Simulation summary

Cd2ZnS3 in P3m1; r²SCAN; lattice constant a: 4.027 Å; unit cell dimension c: 9.985 Å; ρ_calc: 4.575 g/cm³; average nearest-neighbour interatomic distance: 2.436 Å
ordered Ga0.4Al0.6P0.6As0.4 in Imm2; r²SCAN; lattice constant a: 3.924 Å; lattice constant b: 19.62 Å; unit cell dimension c: 5.548 Å; ρ_calc: 3.603 g/cm³; average nearest-neighbour interatomic distance: 2.383 Å
SrCaNI in P-3m1; r²SCAN; lattice constant a: 3.906 Å; unit cell dimension c: 15.03 Å; ρ_calc: 4.492 g/cm³; average nearest-neighbour interatomic distance: 2.760 Å; shortest bond length from Sr to its first coordination sphere: 2.621 Å; distance from strontium to the furthest atom in its first coordination sphere: 2.621 Å
NbRuIrCo in Pmmm, -0.8% equibiaxial strain in (001); r²SCAN; lattice constant a: 3.733 Å; lattice constant b: 3.763 Å; unit cell dimension c: 3.883 Å; ρ_calc: 13.55 g/cm³; average nearest-neighbour interatomic distance: 2.650 Å; shortest bond length from Nb to its first coordination sphere: 2.650 Å
ZrZnGa2 in P4/mmm; r²SCAN; lattice constant a: 4.067 Å; unit cell dimension c: 3.995 Å; ρ_calc: 7.439 g/cm³; average nearest-neighbour interatomic distance: 2.850 Å
ZnTa2O6 in P42/mnm, +3% uniaxial strain along [001]; r²SCAN; lattice constant a: 4.690 Å; unit cell dimension c: 9.465 Å; ρ_calc: 8.349 g/cm³; average nearest-neighbour interatomic distance: 1.991 Å; shortest bond length from O to its first coordination sphere: 1.972 Å; distance from oxygen to the furthest atom in its first coordination sphere: 2.165 Å
alpha-PbBiVO5, at 2.5 gigapascals; GGA-PBEsol (remark: doubtful); lattice constant a: 5.546 Å; vs experimental value: PbBiVO5 (P-1): a = 5.609, b = 7.111, c = 7.298 Å (298 K, X-ray and neutron diffraction, on the paper's own axes)
ScHfMo4 in F-43m, at 10 GPa; r²SCAN; lattice constant a: 7.433 Å; ρ_calc: 9.821 g/cm³; average nearest-neighbour interatomic distance: 2.777 Å; shortest bond length from Sc to its first coordination sphere: 3.081 Å; distance from scandium to the furthest atom in its first coordination sphere: 3.219 Å; relative change in volume ΔV/V_0: -4.756 %
CsLiTeCl6 in P312, at 4 gigapascals; r²SCAN; lattice constant a: 6.598 Å; unit cell dimension c: 6.461 Å; ρ_calc: 3.273 g/cm³; average nearest-neighbour interatomic distance: 2.567 Å; shortest bond length from Cs to its first coordination sphere: 3.208 Å; distance from cesium to the furthest atom in its first coordination sphere: 3.208 Å
GeO2 in Pna21; HSE; lattice constant a: 5.237 Å; lattice constant b: 7.224 Å; unit cell dimension c: 5.130 Å; ρ_calc: 3.581 g/cm³; average nearest-neighbour interatomic distance: 1.738 Å; vs experimental value: GeO2 (α): density 6.239 g/cm³
Na2Pd3O4 in Immm, +2% uniaxial strain along [001]; HSE; lattice constant a: 3.034 Å; lattice constant b: 5.434 Å; unit cell dimension c: 13.54 Å; ρ_calc: 6.386 g/cm³; average nearest-neighbour interatomic distance: 2.102 Å; shortest bond length from Na to its first coordination sphere: 2.353 Å; vs experimental value: unstrained Na2Pd3O4 (orthorhombic, Immm): density 6.49 g/cm³ (X-ray density, X-ray diffraction)
SrNiSi in P4/nmm; r²SCAN; lattice constant a: 4.010 Å; unit cell dimension c: 8.834 Å; ρ_calc: 4.077 g/cm³; average nearest-neighbour interatomic distance: 2.591 Å; average distance from Sr to its 13 nearest neighbors: 3.521 Å
NaBiHf2O6 in Imm2, ε_[001] = +1%, uniaxial; HSE; lattice constant a: 5.749 Å; lattice constant b: 7.942 Å; unit cell dimension c: 5.819 Å; ρ_calc: 8.562 g/cm³; average nearest-neighbour interatomic distance: 2.115 Å; shortest bond length from Bi to its first coordination sphere: 2.286 Å
RhCuTe4 in P2/m, at 2 gigapascals; r²SCAN; lattice constant a: 5.268 Å; lattice constant b: 3.957 Å; unit cell dimension c: 7.030 Å; ρ_calc: 7.670 g/cm³; average nearest-neighbour interatomic distance: 2.612 Å; shortest bond length from Te to its first coordination sphere: 2.576 Å
SnTe in R3m; GGA-PBEsol; lattice constant a: 4.446 Å; unit cell dimension c: 10.90 Å; ρ_calc: 6.575 g/cm³; average nearest-neighbour interatomic distance: 3.119 Å; vs experimental value: SnTe (Fm-3m): density 6.5 g/cm³
In3Ga2AsSb4 in R3m, -1.5% uniaxial strain along [0001]; r²SCAN; lattice constant a: 4.471 Å; unit cell dimension c: 53.81 Å; ρ_calc: 5.593 g/cm³; average nearest-neighbour interatomic distance: 2.659 Å; shortest bond length from In to its first coordination sphere: 2.699 Å; distance from indium to the furthest atom in its first coordination sphere: 2.823 Å